Formula  Space group  System  Method  Result  lab value
Cu7GaAl4  P-1  ion: H, by: interstitial, directions: 1  r2SCAN (on a learned potential's structures, which DFT didn't relax again where its forces were small, with any size correction from that potential's own relaxations)  migration barrier for interstitial H along the easiest path 0.35 eV  -
SrTlO<sub>2</sub>  Cmmm  (201)-oriented surface  r2SCAN  ionization energy 3.32 eV  -
Y<sub>5</sub>Sb<sub>4</sub>Se  Immm  -  RPBE  adsorption energy of N by RPBE 0.47 eV  -
C<sub>6</sub>H<sub>8</sub>N<sub>4</sub>S  P2<sub>1</sub>/c  -  r2SCAN+rVV10  hole self-trapping energy 0.303 eV; depth of the self-trapped hole's level 0.74 eV  -
SnGa<sub>2</sub>MgN<sub>4</sub>  Pmn2<sub>1</sub>  (110)-oriented surface  r2SCAN  ionization energy 5.42 eV  -
defect chalcopyrite Al<sub>2</sub>HgS<sub>4</sub>  -  -  r2SCAN  volume 22.8 Å³ per atom  volume = 22.07 Å³/atom (diffraction)
LiCuIn4  I4/mcm  -  r2SCAN  magnetic moment 0.00 μB per atom  -
Co5Ni7  Cmmm  (061) surface  r2SCAN  surface energy 2.24 J/m²  -